Calculated properties

Q: What does LAK give for C15 TmPt$_{2}$ (remark: 4f moments left out)?
A: The magnetic moment is 0.00 μB per atom.

Q: What does PBE0 give for Na$_{2}$CdSnS$_{4}$ [C2]?
A: The calculated E$_{g}$ (direct) is 3.76 eV.

Q: What does QSGW with the vertex give for thallium arsenic selenide [R3m] (structure from r2SCAN with the rVV10 vdW correction)?
A: The calculated bandgap energy is 1.46 eV.
As measured, Tl3AsSe3 (R3m) has a band gap of 1.3 eV.

Q: What does PBEsol give for potassium nonahydridorhenate [P$\bar{6}$2m]?
A: The atomic volume is 11.8 A^3/atom.
In experiments on it, the volume is 12.30 Å³/atom (diffraction).

Q: What does an optimally tuned hybrid give for hexagonal terbium indate [P6$_{3}$cm] (at the r2SCAN geometry) (remark: 4f levels left out)?
A: The calculated bandgap energy is 4.24 eV.

Q: What does revPBE+D3 give for matlockite-type barium fluorochloride?
A: The shear modulus (isotropic average) is 18.7 GPa, the E (polycrystalline average) is 48.6 GPa, the aggregate Poisson's ratio is 0.303, the elastic stiffness coefficient c$_{11}$ is 66.7 GPa, the elastic stiffness coefficient c$_{12}$ is 23.1 GPa and the elastic stiffness coefficient c$_{13}$ is 31.9 GPa.
Experiment gives it a C11 of 71.9 GPa (sound velocities), a C12 of 28.2 GPa (sound velocities) and a C13 of 31.9 GPa (sound velocities).

Q: What does optB88-vdW give for sodium bromate [P2$_{1}$3]?
A: The v$_{L}$ is 4.21 km s⁻¹, the shear wave velocity is 2.41 km s⁻¹ and the θ$_{D}$ is 324 K.
In the lab, it shows a longitudinal speed of sound of 3.954 km/s (cubic, single crystal, 298 K, Hill average of single-crystal constants, adiabatic, ultrasonic pulse), a transverse speed of sound of 2.235 km/s (cubic, single crystal, 298 K, Hill average of single-crystal constants, adiabatic, ultrasonic pulse) and a Debye temperature of 247 K.

Task: estimate the rVV10 result for TmNi2B2C [I4/mmm].
Answer: a 3.519 Å and c lattice constant 10.528 Å
Measurements on TmNi2B2C (I4/mmm) find a = 3.494, c = 10.613 Å (298 K).

Task: estimate the RPBE result for Cu2O(SO4) [C2/m].
Answer: calculated bandgap energy 0.37 eV

Q: What does vdW-DF2 give for tetragonal Nb$_{5}$Ge$_{3}$?
A: The E$_{form}$ is -0.24 eV/atom.

Q: What does r²SCANh give for defect chalcopyrite zinc gallium selenide [I$\bar{4}$] (at the r2SCAN geometry)?
A: The calculated E$_{g}$ (direct) is 2.60 eV.
When it is measured, the band gap is 2.2 eV (defect chalcopyrite, 298 K, approximate).

Q: What does OFR2 give for α-antimony telluride?
A: The atomic volume is 32.9 A^3/atom.
In experiments on it, the volume is 31.24 Å³/atom (diffraction).